Simulation summary

Ge₄Te₃Se (R3m) was studied in HSEsol, where its cell volume per atom equals 25.6 Å³ per atom.
Within r2SCAN, Rh₃Te₈ (R3̄) is found to have a bulk elastic modulus of 66 GPa.
Within r2SCAN, stannite Cu₂CdGeS₄ (temperature: 300) is found to have a r2SCAN-BTE phonon thermal conductivity at 300 K, maximised over all directions of 5.42 W m-1 K-1, an isotropic average of the lattice thermal conductivity tensor at 300 K without isotopic disorder (phonon Boltzmann equation, r2SCAN meta-GGA) of 5.14 W m-1 K-1, a 4-phonon to total scattering rate ratio for heat-carrying modes (phonon BTE, r2SCAN, 300 K) of 19.5 %, a thermal-conductivity-weighted median phonon mean free path at 300 K from r2SCAN BTE calculations of 115.0 nm, a r2SCAN phonon thermal conductivity in the a direction at 300 K from Boltzmann transport theory of 5.42 W m-1 K-1 and a r2SCAN lattice thermal conductivity κ_L in the b direction at 300 K from the phonon Boltzmann equation of 5.42 W m-1 K-1.
Within r2SCAN, the (10-1) surface of Y4NiS3 (P2/c) (no spin) is found to have a work function of 2.85 eV.
Within rev-vdW-DF2, Bi2Te3-type In₂Te₃ (R3̄m) is found to have a net spin moment of 0.00 μB per atom.
Mg₂Cu₃Zn (P6₃/mmc) was studied in r2SCAN, where its formation energy per atom equals -0.17 eV atom⁻¹.
double perovskite K₂LiInF₆ was studied in r2SCAN, where its bulk elastic modulus equals 51 GPa.
CuZn₃InS₅ (P1) was studied in Boltzmann equation in r2SCAN, where its off-diagonal share of κ_lat at 300 K with the r2SCAN meta-GGA equals 1.75 %, its ratio of maximum to minimum directional lattice thermal conductivity at 300 K from the Boltzmann transport equation with the r2SCAN functional equals 1.16, its r2SCAN BTE phonon thermal conductivity κ_ph in the direction of poorest heat conduction at 300 K equals 11.16 W m-1 K-1, its r2SCAN average phonon linewidth-to-frequency ratio at 300 K equals 1.9 % and its direction-averaged lattice contribution to the thermal conductivity at 300 K from Boltzmann transport theory at the r2SCAN level equals 11.93 W m-1 K-1.
SrCaCuO₃ (Imm2) was studied in r2SCAN+U, where its shear modulus μ equals 64 GPa and its modulus of elasticity equals 163 GPa.
the RbLaSe₄ (1 1 0) surface (P4/nbm) was studied in r2SCAN, where its surface energy per unit area equals 0.42 J/m^2.
β-GeSe₂ (P2₁/c) was studied in HSE06, where its computed lowest direct bandgap equals 2.44 eV and its computed E_gap with SO coupling equals 2.38 eV. Experimentally, it has a band gap of 2.5 eV (crystalline).
CdZn3Se4 (I-42m) was studied in HSE06, where its computed band gap E_g equals 2.10 eV. As measured, CdZn3Se4 (alloy, F-43m) has a band gap of 2.46 eV (film, 15 K, photoluminescence).
Within r2SCAN, the Mg₂Ni₅B₄ (2 0 3̄) surface (C2/m) (no spin) (remark: perhaps lowered by a distortion) is found to have a surface energy per unit area of 1.49 J/m^2.
In₂AlP₃ (Imm2) was studied in r2SCAN, where its cell volume per atom equals 23.8 Å³ per atom.
the GaAl₄Sb₅ (1 0 0) surface (I4̄) was studied in r2SCAN+rVV10, where its surface energy per unit area equals 0.84 J/m^2.
CoRu₂S₄ (R3m) was studied in r2SCAN, with independent particles, where its imaginary part of the film's refractive index at 193 nm equals 1.59 and its n (film, λ = 193 nm) equals 1.89.